First-principles data

At the rVV10 level, C₁₈H₈N₄O₂ in C2/m (pressurized to 1 GPa) shows a volume per atom of 9.1 Å^3/atom. Experimentally, C18H8N4O2 (C2/m) at ambient pressure has a volume of 10.04 Å³/atom (296 K, diffraction).